| formula | symmetry | system | functional | remark | result | expt. |
|---|---|---|---|---|---|---|
| Mg2Cd3HgTe6 | P-4m2, no. 115 | neutral Cd on the Te site (site 2 of 3), 24-atom supercell | M05-2X | - | computed width of the largest electronic gap close to E_F 1.766 eV; computed E_LUMO − E_HOMO 0.000 eV | - |
| 1T-PtS2 | - | substitutional Ru on the Pt site, on 1 of 9 sublattice sites | PBEsol | doubtful | computed width of the largest electronic gap close to E_F 0.285 eV | undoped PtS2 (P-3m1): band gap 0.95 eV (layer-type structure) |
| Cs2MnF5 | P4/mmm | Mg substituting for Mn, 1 in 4 | HSE06 | not the ground state | computed width of the largest electronic gap close to E_F 3.433 eV; computed E_LUMO − E_HOMO 3.433 eV; net magnetic moment of the simulation cell (spin only) 11 μB; largest local magnetic moment (spin contribution) 3.443 μB | - |
| YScAl2N4 | R3m, no. 160 | - | r2SCAN+rVV10 | - | computed width of the largest electronic gap close to E_F 0.647 eV; computed E_LUMO − E_HOMO 0.647 eV | - |
| CdZn3Se4 | Cm, no. 8 | substitutional Cu on the Cd site, on 1 of 4 sublattice sites | RS-DDH | doubtful | computed width of the largest electronic gap close to E_F 1.511 eV; net magnetic moment of the simulation cell (spin only) 0.000 μB; largest local magnetic moment (spin contribution) 0.000 μB | CdZn3Se4 (alloy, F-43m): band gap 2.46 eV (film, 15 K, photoluminescence) |
| K3TaNb2O9 | Pm | neutral Nb vacancy (site 1 of 2), 30-atom cell | MGGAC | doubtful: the moment doesn't fit the electron count, so bands are partly filled on this k-mesh | computed width of the largest electronic gap close to E_F 1.110 eV; computed E_LUMO − E_HOMO 0.000 eV | - |
| Cd2Hg2SSe3 | R3m | Te substituting for Se (next to 3 Cd and 1 Hg), 1 in 12 | B3LYP | - | computed width of the largest electronic gap close to E_F 0.708 eV; computed E_LUMO − E_HOMO 0.708 eV | - |
| TiMoSTe3 | P3m1, no. 156 | - | r2SCANh | doubtful | computed width of the largest electronic gap close to E_F 0.521 eV; computed E_LUMO − E_HOMO 0.521 eV | - |
| MnB2GeO6 | R-3, no. 148 | - | GW (G0W0@r2SCAN) | - | computed width of the largest electronic gap close to E_F 5.599 eV; computed E_LUMO − E_HOMO 5.599 eV | - |
| Zn4SSe3 | P-4m2, no. 115 | substitutional Te on the Se site (site 2 of 2), on 1 of 12 sublattice sites | HSE06 | - | computed width of the largest electronic gap close to E_F 2.341 eV; computed E_LUMO − E_HOMO 2.341 eV | - |
| Sr2AlNbO6 | Fm-3m | - | MS1 | - | computed width of the largest electronic gap close to E_F 3.401 eV; computed E_LUMO − E_HOMO 3.401 eV | - |
| tetragonal SiS2 | I-42d, no. 122 | substitutional Rh on the Si site, on 1 of 8 sublattice sites | HSE06 | - | computed width of the largest electronic gap close to E_F 1.615 eV; net magnetic moment of the simulation cell (spin only) 1 μB; largest local magnetic moment (spin contribution) 0.498 μB | - |
| Fr3K2AgSb2 | R-3m, no. 166 | - | DD-r2SCANH | - | computed width of the largest electronic gap close to E_F 1.647 eV; computed E_LUMO − E_HOMO 1.647 eV | - |
| GaAl3AsSb3 | P3m1, no. 156 | - | B1WC | doubtful: the run may have ended in a false, metastable or unconverged electronic or spin state | computed width of the largest electronic gap close to E_F 0.515 eV; computed E_LUMO − E_HOMO 0.515 eV | - |
| HfTi2VO8 | Cm, no. 8 | neutral O-site vacancy (site 8 of 8), 36-atom supercell | HSE06 | - | computed width of the largest electronic gap close to E_F 2.021 eV; computed E_LUMO − E_HOMO 2.021 eV; net magnetic moment of the simulation cell (spin only) 5 μB; largest local magnetic moment (spin contribution) 1.513 μB | - |
| HfS2Cl2 | - | substitutional I on the Cl site in a sheet, on 1 of 12 sublattice sites | LDA | - | computed width of the largest electronic gap close to E_F 1.644 eV; computed E_LUMO − E_HOMO 1.644 eV | - |
| CsKSiH6 | F-43m | neutral H interstitial, 72-atom cell | DD-PBE0 | - | computed width of the largest electronic gap close to E_F 2.592 eV; computed E_LUMO − E_HOMO 1.837 eV; net magnetic moment of the simulation cell (spin only) 1 μB; largest local magnetic moment (spin contribution) 0.043 μB | - |
| SrTa4O11 | P6322, no. 182 | substitutional Sc on the Ta site (site 1 of 2), on 1 of 8 sublattice sites | optPBE-vdW | - | computed width of the largest electronic gap close to E_F 3.703 eV; computed E_LUMO − E_HOMO 0.000 eV | - |
| Cd3Zn3S4Te2 | P3m1, no. 156 | neutral Te-site vacancy (site 2 of 2), 36-atom supercell | r²SCAN | - | computed width of the largest electronic gap close to E_F 0.914 eV; computed E_LUMO − E_HOMO 0.914 eV | - |
| La2Zr2O7 | Fd-3m | Rh substituting for Zr, 1 in 8 | DD-r2SCANH | doubtful | computed width of the largest electronic gap close to E_F 2.850 eV | - |
| Sr2InTaO6 | C2/m, no. 12 | neutral Li interstitial defect, 30-atom supercell | TPSS | - | computed width of the largest electronic gap close to E_F 3.811 eV; computed E_LUMO − E_HOMO 0.000 eV | undoped Sr2InTaO6 (P21/c): band gap 3.84 eV (powder, diffuse reflectance) |
| Ra2MgSb2 | Ibam, no. 72 | neutral interstitial Sb, 30-atom supercell | HSE06 | doubtful: the moment doesn't fit the electron count, so bands are partly filled on this k-mesh | computed width of the largest electronic gap close to E_F 0.281 eV; computed E_LUMO − E_HOMO 0.000 eV; net magnetic moment of the simulation cell (spin only) 0.500 μB; largest local magnetic moment (spin contribution) 0.108 μB | - |
| CaMg2MnSe4 | Fmmm | P substituting for Se (next to 1 Ca, 4 Mg and 1 Mn), 1 in 16 | PBEsol | - | computed width of the largest electronic gap close to E_F 0.542 eV; computed E_LUMO − E_HOMO 0.062 eV | - |
| orthorhombic SrGe2 | - | substitutional Ca on the Sr site (9-fold site), on 1 of 8 sublattice sites | evGW@r2SCAN | - | computed width of the largest electronic gap close to E_F 0.921 eV; computed E_LUMO − E_HOMO 0.921 eV | - |
| double perovskite La2NiPtO6 | - | neutral O-site vacancy (site 3 of 3), 40-atom supercell | HISS | - | computed width of the largest electronic gap close to E_F 3.220 eV; computed E_LUMO − E_HOMO 3.220 eV; net magnetic moment of the simulation cell (spin only) 8 μB; largest local magnetic moment (spin contribution) 1.752 μB | - |
| YSc5InN7 | R3m, no. 160 | substitutional Mn on the Sc site (site 2 of 5), on 1 of 15 sublattice sites | DD-PBE0 | doubtful | computed width of the largest electronic gap close to E_F 0.676 eV | - |
| double perovskite Ba2MgTeO6 | - | - | HSE06 | - | computed width of the largest electronic gap close to E_F 3.936 eV; computed E_LUMO − E_HOMO 3.936 eV | - |
| ST12 Ge | - | - | LC-ωPBE | - | computed width of the largest electronic gap close to E_F 5.559 eV; computed E_LUMO − E_HOMO 5.559 eV | - |
| RaCoO6At | P312 | neutral At interstitial, 27-atom cell | HSE06 | doubtful: the moment doesn't fit the electron count, so bands are partly filled on this k-mesh | computed width of the largest electronic gap close to E_F 1.204 eV; computed E_LUMO − E_HOMO 0.000 eV; net magnetic moment of the simulation cell (spin only) 0.500 μB; largest local magnetic moment (spin contribution) 0.181 μB | - |
| Y2CI2 | - | substitutional Hf on the Y site in a sheet, on 1 of 14 sublattice sites | HISS | - | computed width of the largest electronic gap close to E_F 1.416 eV; computed E_LUMO − E_HOMO 0.000 eV | - |
| Ba5CrN5 | C2/m | - | HSE06 | - | computed width of the largest electronic gap close to E_F 0.683 eV; computed E_LUMO − E_HOMO 0.454 eV | - |
| In4GaBAs6 | P1 | - | HSE06 | - | computed width of the largest electronic gap close to E_F 0.324 eV; computed E_LUMO − E_HOMO 0.324 eV | - |